Simulation summary

| formula | space group | case | theory | remark | result | experiment |
|---|---|---|---|---|---|---|
| CsCl-type CsBr | - | P = 2 GPa | DFT (PBE) | - | calculated lowest direct bandgap 4.720 eV | CsBr (CsCl type, Pm-3m) at ambient pressure: band gap = 7.3 eV (mostly low-temperature values) |
| cubic HfIr3 | Pm-3m | +2.4% biaxial strain in (001), no Poisson relaxation | r2SCAN meta-GGA | - | DOS near EF (about ±0.2 eV) 0.689 states/eV per atom; average electron speed at the Fermi level 4.861 10⁵ m/s; Drude plasma energy ħω_p averaged over directions 5.703 eV; ħω_p,ab 5.559 eV; c-axis Drude plasma frequency 5.982 eV; ρ0λ averaged over transport directions 8.563 10⁻¹⁶ Ω m² | - |
| β-WB | Cmcm | - | DFT (PBEsol) | - | DOS near EF (about ±0.2 eV) 0.400 states/eV per atom; average electron speed at the Fermi level 6.576 10⁵ m/s; Drude plasma energy ħω_p averaged over directions 7.404 eV; ρ0λ averaged over transport directions 7.004 10⁻¹⁶ Ω m² | - |
| fcc Pt | - | - | DFT (PBEsol) | - | electron-phonon coupling parameter 0.549; 300 K electron mean free path 5.878 nm | electron–phonon coupling constant = 0.6 (empirical, from tunnelling, Tc and specific heat) |
| cubic CoB | Pm-3m | - | LAK | - | cell volume per atom 7.6 Å³ per atom | CoB (Pnma): volume = 7.86 Å³/atom (diffraction) |
| PbHCl | P4/nmm | on the lattice of PbFCl | GLLB-SC | - | orientationally averaged effective hole mass (harmonic average) 0.534 m₀ | - |
| hexagonal W2TaC3 | P-6m2 | - | DFT (PBE) | - | cell volume per atom 10.9 Å³ per atom | - |
| tetragonal TiAlN2 | P4/nmm | - | DFT (PBEsol) | - | cell volume per atom 8.9 Å³ per atom | - |
| AuCu3-type YIn3 | Pm-3m | - | WC | - | DOS near EF (about ±0.2 eV) 0.441 states/eV per atom; average electron speed at the Fermi level 7.295 10⁵ m/s | - |
| AlBP2 | P3m1 | - | DFT (PBEsol) | - | elastic-constant Debye temperature TD 688.4 K | - |
| PtSb | P63/mmc | on the lattice of NiSb | DFT (PBEsol) | - | resistivity ρ at 300 K 12.3 uOhm cm | - |
| trigonal ScInAlN3 | P3m1 | - | PET-MAD-S 1.6 (machine-learned potential) | - | elastic stiffness c44 123.5 GPa; Voigt-Reuss-Hill Poisson ratio ν_VRH 0.244; longitudinal wave velocity of the polycrystalline aggregate 8.185 km/s; vt (polycrystal) 4.765 km/s; elastic-constant Debye temperature TD 714.3 K | - |
| alpha-Ti | P63/mmc | at 12 GPa | r2SCAN meta-GGA | - | cell volume per atom 15.8 Å³ per atom | Ti (P63/mmc) at ambient pressure: volume = 17.66 Å³/atom (diffraction) |
| TaRhCo2 | P4/mmm | - | DFT (PBEsol) | - | DOS near EF (about ±0.2 eV) 0.838 states/eV per atom; average electron speed at the Fermi level 3.082 10⁵ m/s | - |
| wurtzite MgS | P63mc | - | DFT-LDA | - | orientationally averaged effective hole mass (harmonic average) 0.664 m₀ | - |
| cubic LuTi3N4 | Pm-3m | - | PET-OMAD-S (machine-learned potential) | - | cell volume per atom 10.1 Å³ per atom | - |
| cubic ordered LiI0.25Cl0.75 | Pm-3m | - | r2SCAN meta-GGA | doubtful: the cell and its end members may not have kept one structure | LiCl–LiI mixing energy (Fm-3m endmembers as reference) 73.64 meV/atom | - |
| alpha-KHF2 | I4/mcm | - | HSE06@PBE | - | calculated band-gap energy 9.42 eV | - |
| cubic CaCl2 | Fm-3m | - | DFT (PBEsol) | - | cell volume per atom 24.2 Å³ per atom | CaCl2 (Pnnm): volume = 28.09 Å³/atom (diffraction) |
| cubic perovskite LiBaF3 | - | P = 2 GPa | DFT (PBEsol) | - | cell volume per atom 12.1 Å³ per atom | - |
| anatase-type SnO2 | - | - | DFT (PBEsol) | - | elastic stiffness c33 198.7 GPa; elastic stiffness c44 37.34 GPa; Voigt-Reuss-Hill Poisson ratio ν_VRH 0.352; longitudinal wave velocity of the polycrystalline aggregate 6.015 km/s; vt (polycrystal) 2.875 km/s; elastic-constant Debye temperature TD 401.5 K | SnO2 (P42/mnm): Poisson's ratio = 0.29 (298 K), longitudinal speed of sound = 7.046 km/s (single crystal, Voigt-Reuss-Hill average of ultrasonic elastic constants), Debye temperature = 570 K; SnO2 (rutile, P42/mnm): transverse speed of sound = 3.818 km/s (298 K, Hill average from single-crystal constants, ultrasonic pulse) |
| L12 TiZn3 | - | - | r2SCAN meta-GGA | without LO-TO splitting | highest optical phonon frequency at Γ 267 1/cm | - |
| ε-HfH2 | I4/mmm | - | DFT (PBEsol) | - | D_calc 11.79 g/cc; average nearest-neighbor distance 2.030 Å; unit-cell edge length a 3.466 Å; length of lattice vector c 4.232 Å; Hf-site bond length averaged over the 8 nearest neighbours 2.030 Å | density = 11.4 g/cm³, a = 4.882 Å (tetragonal, 298 K, face-centred tetragonal cell) |
| trigonal HfWCN | P3m1 | - | DFT (PBEsol) | - | DOS near EF (about ±0.2 eV) 0.364 states/eV per atom; average electron speed at the Fermi level 3.665 10⁵ m/s; Hill-averaged shear modulus GH 195.9 GPa; VRH-averaged elastic modulus E 485.6 GPa; elastic stiffness c11 567.0 GPa; elastic stiffness c12 200.2 GPa | - |
| hcp Mg | P63/mmc | +1% biaxial strain in the (0001) plane | DFT (PBE) | - | cell volume per atom 23.2 Å³ per atom | unstrained Mg (P63/mmc): volume = 23.79 Å³/atom (diffraction) |
| tetragonal ordered In0.5Al0.5P | P-4m2 | [100] axis strained uniaxially by -3.6% | DFT (PBEsol) | without LO-TO splitting | highest optical phonon frequency at Γ 427 1/cm | - |
| trigonal InAl2Sb3 | P3m1 | - | LAK | - | orientationally averaged effective hole mass (harmonic average) 0.149 m₀ | - |
| orthorhombic LiC | Immm | +1.6% biaxial strain in (001), no Poisson relaxation | DFT (PBEsol) | - | average nearest-neighbor distance 1.735 Å; shortest C nearest-neighbour distance 1.261 Å; longest C–neighbour distance in the first coordination sphere 1.261 Å | - |
| zinc-blende SiGe | F-43m | at 1 GPa | mBJ | - | effective mass of electrons 0.29 m₀ | - |
| B2 MgAg | Pm-3m | - | DFT-LDA | - | elastic stiffness c44 60.70 GPa; Voigt-Reuss-Hill Poisson ratio ν_VRH 0.326 | C44 = 51.7 GPa (beta', single crystal, 77 K) |
| galena (PbS) | Fm-3m | - | GW (G₀W₀@PBE) | - | calculated lowest direct bandgap 0.588 eV | smallest direct gap = 0.41 eV (rocksalt, 300 K) |
| Ni3Sc2S2 | R-3m | - | MACE-MPA-0 (machine-learned potential) | - | wavenumber of the lowest-lying optical phonon at the Brillouin zone centre (negative if imaginary) -102.9 1/cm | - |